Computed values

HSE12 run on AgCd2BO4 [I-42m, No. 121] finished: theoretical smallest direct gap = 2.627 eV
CAM-B3LYP run on sodium tetrathiotantalate [P-43m, No. 215] finished: theoretical smallest direct gap = 7.225 eV
r2SCAN50 run on Ga3AlP2Sb2 [Cmm2, No. 35] finished: theoretical smallest direct gap = 2.901 eV
SCAN0 run on InAl4P3Sb2 [R3m, No. 160] finished: theoretical smallest direct gap = 2.034 eV
B3LYP+SOC run on Na8SF6 [R-3, No. 148], keeping the Ag8SF6 lattice finished: theoretical smallest direct gap = 3.973 eV
HISS run on SnC2N2O2 [P-1] finished: theoretical smallest direct gap = 5.090 eV
HSE06 run on ordered In0.6Al0.4P [I-4m2, No. 119], -2% (001) biaxial strain finished: theoretical smallest direct gap = 2.105 eV [experiment: In0.6Al0.4P (alloy, P63mc): band gap = 2.23 eV (nanostructure, 300 K, photoluminescence)]
MVS run on Ba2Cu3AgO4 [C2/m, No. 12], P = 3 GPa finished: theoretical smallest direct gap = 1.883 eV
r2SCAN+SOC run on Zn2SnSiAs4 [I-42m, No. 121], P = 1.5 GPa finished: theoretical smallest direct gap = 0.401 eV
HSE06 run on Cd2Hg2ZnS5 [R3m], -1.5% biaxial strain in the (0001) plane finished: theoretical smallest direct gap = 1.150 eV, energy relative to the unstrained cell = 3.570 meV/atom, mean in-plane stress, positive in tension = -1.562 GPa
HISS run on AgCuGa2S2Te2 [C2, No. 5], keeping the AgCuIn2S2Te2 lattice finished: theoretical smallest direct gap = 1.464 eV
PBEsol run on wolframite-type gallium orthotantalate [P2/c, No. 13] finished: theoretical smallest direct gap = 3.676 eV
PBEsol run on burnt lime, P = 4 GPa finished: theoretical smallest direct gap = 3.870 eV [experiment: CaO (Fm-3m) at ambient pressure: smallest direct gap = 7.08 eV (assigned to Γ though others put the least direct gap at X, at an unstated temperature)]
PBEsol run on TiSi2-type RuAl2, -0.75% [010] uniaxial strain (remark: doubtful: the gap is so narrow that the bands may be crossed or inverted) finished: theoretical smallest direct gap = 1.223 eV
r2SCANh run on rubidium hexafluorotantalate(V) [Fm-3m, No. 225], uniaxially strained by +3% along [111], zero transverse strain finished: theoretical smallest direct gap = 8.275 eV
rSCAN run on Al2S2Se [Imm2, No. 44] finished: theoretical smallest direct gap = 1.630 eV
revPBE0 run on gallium monosulfide [R-3m, No. 166], -3% [11-20] uniaxial strain finished: theoretical smallest direct gap = 3.651 eV [experiment: GaS (3-layer polytype, R-3m): band gap = 2.55 eV (film, room-temperature photoluminescence)]
DSH run on NaLiAg2HfS4 [P-42m, No. 111], -2% (001) biaxial strain finished: theoretical smallest direct gap = 4.547 eV
evGW0@r2SCAN run on Cu2InGaSe4 [I-4] finished: theoretical smallest direct gap = 0.530 eV
r2SCAN run on BeCd3S4 [P-43m, No. 215], +0.5% (001) biaxial strain finished: theoretical smallest direct gap = 2.169 eV
HSE06 run on titanium(IV) oxide(B) [C2/m, No. 12], +0.5% [001] uniaxial strain finished: theoretical smallest direct gap = 4.580 eV [experiment: unstrained TiO2 (anatase, I41/amd): smallest direct gap = 3.5 eV]
r2SCAN run on InAl5AsSb5 [P3m1], +3% biaxial strain in the (11-20) plane, other dimensions held finished: theoretical smallest direct gap = 0.511 eV
HSE06 run on ordered Si0.5Sn0.5 [P-6m2, No. 187], +1.6% (0001) biaxial strain finished: theoretical smallest direct gap = 0.461 eV, energy relative to the unstrained cell = 7.050 meV/atom, mean in-plane stress, positive in tension = 2.438 GPa
AM05 run on MgSe2 [R-3m, No. 166], +3.6% (0001) biaxial strain (remark: doubtful: the gap is so narrow that the bands may be crossed or inverted) finished: theoretical smallest direct gap = 0.300 eV
B3PW91 run on Ga3Al2P3As2 [Imm2, No. 44] finished: theoretical smallest direct gap = 2.506 eV
HSE06 run on K2ScTlI6 [R3, No. 146] finished: theoretical smallest direct gap = 3.413 eV
HSEsol run on Ca2OS [R-3m, No. 166] finished: theoretical smallest direct gap = 4.032 eV, hole mass (harmonic mean over directions) = 0.584 m_e
HSE06 run on aluminum orthotantalate [Cmmm, No. 65] finished: theoretical smallest direct gap = 3.406 eV
HISS run on MgCd2Hg2Se5 [I-4m2, No. 119], -1.2% [110] uniaxial strain finished: theoretical smallest direct gap = 1.279 eV, energy relative to the unstrained cell = 0.361 meV/atom, uniaxial stress, positive in tension = -0.336 GPa
r2SCAN0 run on CsMgZn3As3 [Pmm2, No. 25], keeping the CsCdZn3As3 lattice finished: theoretical smallest direct gap = 1.906 eV
r2SCAN run on HfZrGe2O8 [I-4m2, No. 119], (100) in-plane biaxial strain of +1.6%, no out-of-plane cell relaxation finished: theoretical smallest direct gap = 4.809 eV
r2SCAN0 run on Cs4GaBr5 [I4, No. 79] finished: theoretical smallest direct gap = 5.543 eV